Calculated properties

crystal & symmetry & case & method & result & observed \\
\hline
tetragonal FeV$_{2}$O$_{4}$ & - & - & r²SCAN+U & highest magnetic moment on any atom 3.32 μB; saturation magnetic polarisation J$_{s}$ 0.00 T; energy gain of the FM state over the most stable alternative spin configuration -38 meV per magnetic atom & FeV2O4 (spinel, Fd-3m): saturation moment per atom = 0.151 μB (4 K) \\
CuBrCl$_{8}$ & P$\bar{1}$, no. 2 & - & PBE & highest magnetic moment on any atom 0.63 μB; saturation magnetic polarisation J$_{s}$ 0.00 T; energy gain of the FM state over the most stable alternative spin configuration -11 meV per magnetic atom & - \\
Co$_{3}$MnO$_{4}$ & Pmn2$_{1}$, no. 31 & - & r²SCAN+U & crystallographic density D$_{x}$ 5.01 g cm⁻³; energy relative to the most stable decomposition products 6 meV/atom & - \\
orthorhombic-II zirconia & - & - & r²SCANh & mean atomic volume 10 A^3/atom & ZrO2 (P21/c): volume = 11.74 Å³/atom (diffraction) \\
Lu$_{2}$Pd$_{2}$Pb & P4/mbm, no. 127 & - & r²SCAN & ΔE$_{f}$ -0.9 eV atom⁻¹ & - \\
full-Heusler Fe$_{2}$VGa & - & no spin & r²SCAN & mean atomic volume 11 A^3/atom & - \\
Ba$_{4}$FeO$_{5}$ & P4/nmm, no. 129 & - & r²SCAN+U & crystallographic density D$_{x}$ 5.97 g cm⁻³ & - \\
rock-salt chromium(II) sulfide & - & - & r²SCAN & ΔE$_{f}$ -0.9 eV atom⁻¹ & CrS (phase not stated): formation enthalpy = -37.2 kcal/mol (298 K) \\
MnCrO$_{3}$(OH) & Pc, no. 7 & - & r²SCAN+U & calculated bandgap 1.6 eV & - \\
Ra$_{4}$Ba$_{2}$Au$_{3}$As$_{3}$ & I4/mmm, no. 139 & - & r²SCAN+rVV10 & ΔE$_{f}$ -1.1 eV atom⁻¹ & - \\
MnAs2O7 & P-1 & - & r²SCAN+U & mean atomic volume 13 A^3/atom & - \\
Ba$_{2}$SnTe$_{3}$ & Imm2, no. 44 & - & HSE06 & calculated min. direct gap 1.44 eV & - \\
ZrFeP & Pnma, no. 62 & - & PBE & mean atomic volume 14 A^3/atom & - \\
CeRh2In & I4/mmm & - & PBE & ΔE$_{f}$ -0.6 eV atom⁻¹ & - \\
BaTa$_{2}$Se$_{3}$S & Cmm2, no. 35 & - & r²SCAN+rVV10 & magnetic moment 0.0 Bohr magnetons per atom & - \\
LiCo$_{2}$Se$_{2}$ & P4mm, no. 99 & - & r²SCAN & mean atomic volume 18 A^3/atom & - \\
La$_{3}$In & Pm$\bar{3}$n, no. 223 & - & a learned potential, on a structure that the potential relaxed and DFT didn't & MLIP-relaxed volume (no DFT relaxation) 32.95 A^3/atom; energy of formation ΔE$_{f}$ from a machine-learned interatomic potential at the geometry optimized with that potential rather than DFT -0.265 eV atom⁻¹; machine-learned force field energy above the hull of competing phases (MLFF-optimised geometry, not optimised by DFT) 75 meV/atom & La3In (Pm-3m): volume = 32.88 Å³/atom (diffraction) \\
BaSb$_{2}$O$_{6}$ (barium antimonate) & P$\bar{3}$1m, no. 162 & - & r²SCAN & calculated bandgap 3.8 eV & - \\
YCrSe3 & Pnma & - & r²SCAN & highest magnetic moment on any atom 2.91 μB; saturation magnetic polarisation J$_{s}$ 0.32 T; energy gain of the FM state over the most stable alternative spin configuration 8 meV per magnetic atom & - \\
AlCrO$_{4}$ & Cmcm, no. 63 & - & r²SCAN+U & mean atomic volume 11 A^3/atom & - \\
KFeCl$_{3}$ & Pnma, no. 62 & - & PBE & highest magnetic moment on any atom 3.39 μB; saturation magnetic polarisation J$_{s}$ 0.00 T; energy gain of the FM state over the most stable alternative spin configuration -6 meV per magnetic atom & ordered moment = 4.1 μB (for Fe, 4.2 K, neutron diffraction) \\
KFeO2 & P3121 & - & r²SCAN+U & calculated bandgap 3.4 eV & - \\
BeB$_{2}$O$_{4}$ & Cc, no. 9 & no spin & r²SCAN & cohesive energy 6.61 eV atom⁻¹ & - \\
RbMoN2 & R-3m & no spin & PBE & ΔE$_{f}$ 0.0 eV atom⁻¹ & - \\